compound, space group, system, theory, remark, result, experiment
skippenite (Bi2Se2Te), R-3m, "sheet, 3 layers", HSE06@PBE, -, theoretical band gap 1.1 eV, "bulk Bi2Se2Te (alloy, R-3m): band gap = 0.25 eV (ARPES at 10-80 K)"
AlBN2, "Pmc21, No. 26", -, HSE06@PBE, -, theoretical smallest direct gap 6.081 eV, -
FeAlF5, "Immm, No. 71", -, vdW-DF-C09, doubtful: it includes the strain energy of another functional's geometry, energy of formation -2.9 eV/atom, -
Mn2PAs, "Pmc21, No. 26", "(010) surface, 17.7 Å film", AM05, doubtful: it includes the strain energy of another functional's geometry, surface energy 2.3 J/m2, -
tetragonal Pt3Al, "P4/mbm, No. 127", "zinc dopant on a platinum site (site 1 of 3), 4.17% Zn", revPBE, -, density of states within about 0.4 eV of the Fermi level 0.458 states/eV per atom, -
lithium bismuthate, "R-3c, No. 167", "(11-20) surface, 10.8 Å film", GGA-PBEsol, -, surface energy 1.1 J/m2, -
InGaPAs, "P3m1, No. 156", -, GGA-PBE, -, theoretical smallest direct gap 0.381 eV, -
Mo2STe3, "Pmc21, No. 26", "nanosheet, 2 layers", HSE06@PBE, doubtful, ionization energy 4.5 eV, -
Ba2SrHf3O9, "Cmmm, No. 65", -, GGA-PBE, -, lattice constant a 5.925 Å; lattice constant b 17.76 Å; lattice constant c 4.187 Å, -
Ga3P2As, "Imm2, No. 44", "(010) surface, 11.8 Å film", SCAN, doubtful: it includes the strain energy of another functional's geometry, surface energy 0.9 J/m2, -
antimony telluride, -, "silicon dopant on an antimony site in a sheet, 12.5% Si", HSE06, doubtful, work function 5.1 eV, -
HfPdSi, "Pnma, No. 62", "(001) surface, 11.3 Å film", GGA-PBE, -, work function 3.8 eV, -